{"compound": "InAl2N3", "space_group": "Cmc21", "system": "(001) plane strained biaxially by -2%", "method": "r2SCAN", "theoretical band gap [eV]": 2.92}
{"compound": "HfTiN2", "space_group": "P-6m2", "system": "(10-10) plane strained biaxially by -3%", "method": "PBEsol", "theoretical band gap [eV]": 0.00}
{"compound": "RbCuScN2", "space_group": "P-4m2", "method": "LDA", "theoretical band gap [eV]": 0.00}
{"compound": "InGaAl2P4", "space_group": "Pm", "method": "PBE+D4", "remark": "doubtful: the cell isn't fully relaxed", "theoretical band gap [eV]": 1.43}
{"compound": "Ag5CuSn2", "space_group": "Pmm2", "method": "revPBE", "theoretical band gap [eV]": 0.00}
{"compound": "demicheleite-(Cl) (BiSCl)", "system": "uniaxial strain ∥ [001]: +1.5%", "method": "HSE06@PBE", "theoretical band gap [eV]": 2.46, "measured": "unstrained BiSCl (SbSI type, Pnma): band gap 1.89 eV"}
{"compound": "TaCoW2", "space_group": "F-43m", "method": "PBEsol", "remark": "not the ground state", "theoretical band gap [eV]": 0.00}
{"compound": "cubic perovskite BaZrO3", "system": "initial space group: Pm-3m", "method": "SCAN", "theoretical band gap [eV]": 3.74, "measured": "band gap 5.1 eV (powder, UV-vis diffuse reflectance)"}
{"compound": "Ba2GaVO6", "space_group": "Pmm2", "method": "HSE06", "theoretical band gap [eV]": 2.28}
{"compound": "HfWSbP", "space_group": "Imm2", "system": "+2.4% equibiaxial strain in (001), other strain components zero", "method": "PBE", "theoretical band gap [eV]": 0.00}
{"compound": "Ba2PbSnH8", "space_group": "P4mm", "method": "LAK", "theoretical band gap [eV]": 0.48}
{"compound": "AgMgSb", "space_group": "P4/nmm", "system": "fixed KMgSb cell", "method": "PBEsol", "theoretical band gap [eV]": 0.00, "measured": "unstrained AgMgSb (I-4c2): band gap 0.16 eV (estimate from experiment)"}
{"compound": "Hf2ZrTiO8", "space_group": "Pmm2", "system": "at 5 GPa", "method": "optB88-vdW", "theoretical band gap [eV]": 2.33}
{"compound": "In3GaSe3S", "system": "two-dimensional (2D) nanosheet, in-plane εxx = εyy = +1.2%", "method": "vdW-DF2", "theoretical band gap [eV]": 1.23}
{"compound": "IrPdNi2Si4", "space_group": "Pm", "method": "TPSS", "theoretical band gap [eV]": 0.00}
{"compound": "InS", "space_group": "P63/mmc", "method": "HSE06@PBE", "theoretical band gap [eV]": 1.52, "measured": "InS (Pnnm): band gap 1.9 eV (single crystal, 300 K, optical measurements)"}
{"compound": "L12 FePd3", "space_group": "Pm-3m", "system": "+0.8% biaxial strain in the (110) plane", "method": "PBEsol", "theoretical band gap [eV]": 0.00, "measured": "unstrained FePd3 (Pm-3m): band gap 0 eV (a metal, no gap)"}
{"compound": "Ga2SeS", "space_group": "P-6m2", "method": "LDA", "theoretical band gap [eV]": 0.83}
{"compound": "CuHgI4", "space_group": "P-4m2", "method": "PBE+D3(BJ)", "theoretical band gap [eV]": 0.00}
{"compound": "KFeSSe", "space_group": "Cc", "system": "(001) plane strained biaxially by +2.4%", "method": "PBE", "remark": "not the ground state", "theoretical band gap [eV]": 0.00}
{"compound": "SnSi9", "space_group": "I-4m2", "system": "fixed GeSi9 cell", "method": "vdW-DF-cx", "theoretical band gap [eV]": 0.15}
{"compound": "HfTiO4", "space_group": "P-4m2", "method": "GW (G0W0 from PBE)", "theoretical band gap [eV]": 3.88, "measured": "HfTiO4 (orthorhombic, Pbcn): optical gap 3.42 eV (film, annealed, indirect allowed transition, XPS Hf:Ti 0.38:0.62, optical absorption)"}
{"compound": "TiO2", "space_group": "Fm-3m", "system": "fixed HfO2 cell", "method": "PW91", "theoretical band gap [eV]": 1.00, "measured": "unstrained TiO2 (anatase, I41/amd): band gap 3.2 eV"}
{"compound": "anti-CdCl2-type Cs2O", "system": "+2.4% equibiaxial strain in (0001), other strain components zero", "method": "HSE06@PBE", "theoretical band gap [eV]": 2.13, "measured": "Cs2O (R-3m): band gap 2.0 eV (n-type)"}